Electronic dielectric constant: calculated and measured

iseite (Mn2Mo3O8). Calculations give 5.86 with r2SCAN+U and HSE06, 5.96 with HSE06, on the structure from r2SCAN, 5.86 with HSE and 6.79 with r2SCAN+U shifted to the HSE06 gap. Measurements give 6.1 (single crystal, in the basal plane, oscillator fit of polarised infrared reflectivity) and 4 (single crystal, along c, oscillator fit of polarised infrared reflectivity).

B1 PbS. Calculations give 14.6 with HSEsol, 14 with r²SCAN, 13.1 with HSE, 15.8 with GGA-PBE and 12.5 with PBE0. In the lab it is 17.2.

MoSe2 (P63/mmc). Calculations give 13.3 with HSE06+D3. In the lab it is 17.1 (2H, in the basal plane, infrared reflectivity).

h-BN. Calculations give 3.88 with r2SCAN and r2SCAN+rVV10, 3.88 with r2SCAN+rVV10 and r2SCAN, 3.88 with r²SCAN, 3.77 with HSE and 3.73 with r2SCAN+rVV10 shifted to the HSE06 gap. Experiment gives 4.95 (hexagonal, in the basal plane, 298 K, pyrolytic, infrared reflectance), 2.95 (hexagonal layered, along c, FTIR reflectance with transfer-matrix fit), 2.86 (hexagonal (hBN), along c, optical measurements) and 4.87 (hexagonal, in the basal plane, Lorentz oscillator parameters from literature infrared data).